Computed values

Compound  Symmetry  Case  Method  Remark  Result  measured
PtIr3GeSi3  Pm  -  GGA-PBE  -  density of states within about 0.2 eV of the Fermi level 0.252 states/eV per atom  -
epsilon-elemental iron  -  under biaxial strain of +1.5% in the (0001) plane, other dimensions fixed  GGA-PBE  -  density of states within about 0.2 eV of the Fermi level 1.229 states/eV per atom; mean Fermi velocity 3.645 10⁵ m/s  -
rhombohedral Co₃PtGeSi₃  R3  ε_biax = +1.5% in the (112̄0) plane  GGA-PBE  -  density of states within about 0.2 eV of the Fermi level 0.466 states/eV per atom; energy relative to the unstrained cell 4.829 meV/atom; mean in-plane stress, positive in tension 4.164 GPa  -
monoclinic MnRuP₂  P2₁/m  -  AM05  -  density of states within about 0.2 eV of the Fermi level 0.576 states/eV per atom  -
TaNbP2  Pmm2  -  DFT-LDA  -  density of states within about 0.2 eV of the Fermi level 0.187 states/eV per atom  -
CrWN2  P-6m2  -1.5% biaxial strain in the (0001) plane  r2SCAN+rVV10  -  density of states within about 0.2 eV of the Fermi level 0.662 states/eV per atom; mean Fermi velocity 2.316 10⁵ m/s; spin polarisation near the Fermi level 81.26 %; largest spin moment on one atom 1.608 μB  -
PbGe  P63mc  -0.75% biaxial strain in the (11-20) plane  rVV10  -  density of states within about 0.2 eV of the Fermi level 0.233 states/eV per atom; mean Fermi velocity 4.853 10⁵ m/s; energy relative to the unstrained cell 0.884 meV/atom; mean in-plane stress, positive in tension -0.504 GPa  -
orthorhombic InBAsSb  Pmm2  -  GGA-PBEsol  -  density of states within about 0.2 eV of the Fermi level 0.474 states/eV per atom; mean Fermi velocity 6.707 10⁵ m/s  -
rutile vanadium(IV) oxide  P4₂/mnm  uniaxially strained by +2% along [001], zero transverse strain  GGA-PBEsol  -  density of states within about 0.2 eV of the Fermi level 0.524 states/eV per atom; spin polarisation near the Fermi level 96.13 %; largest spin moment on one atom 1.020 μB; energy relative to the unstrained cell 5.106 meV/atom; uniaxial stress, positive in tension 8.582 GPa  -
cubic YSn₃  Pm3̄m  -  r²SCAN  doubtful  density of states within about 0.2 eV of the Fermi level 0.467 states/eV per atom; mean Fermi velocity 7.605 10⁵ m/s  -
rhombohedral PbGeCO  R3m  -  GGA-PBEsol  -  density of states within about 0.2 eV of the Fermi level 0.084 states/eV per atom  -
orthorhombic Li₃SbAs₂Cl₂  Fmm2  at 3 GPa  GGA-PBEsol  doubtful  density of states within about 0.2 eV of the Fermi level 0.144 states/eV per atom  -
C1b NiMnSb  -  -  GGA-PBEsol  -  density of states within about 0.2 eV of the Fermi level 0.242 states/eV per atom; mean Fermi velocity 8.143 10⁵ m/s; spin polarisation near the Fermi level 93.48 %; largest spin moment on one atom 3.614 μB; Drude plasma energy (mean over directions) 5.203 eV; resistivity times mean free path, ρλ (mean over directions) 15.44 10⁻¹⁶ Ω m²  ordered moment 3.79 μB (for Mn, 15 K, polarized neutron scattering); NiMnSb (F-43m): plasma energy 4.46 eV (film, 300 K, IR reflectance)
orthorhombic SnTiFe₂H₂  Amm2  -  GGA-PBE  -  density of states within about 0.2 eV of the Fermi level 0.590 states/eV per atom; spin polarisation near the Fermi level -41.17 %; largest spin moment on one atom 1.443 μB  -
rhombohedral Nb₂RuNiSi₂  R3̄m  -  GGA-PBEsol  doubtful  density of states within about 0.2 eV of the Fermi level 0.303 states/eV per atom  -
cubic FeMn  Pm3̄m  -  rev-vdW-DF2  -  density of states within about 0.2 eV of the Fermi level 1.203 states/eV per atom; mean Fermi velocity 2.992 10⁵ m/s; spin polarisation near the Fermi level 52.61 %; largest spin moment on one atom 1.610 μB  -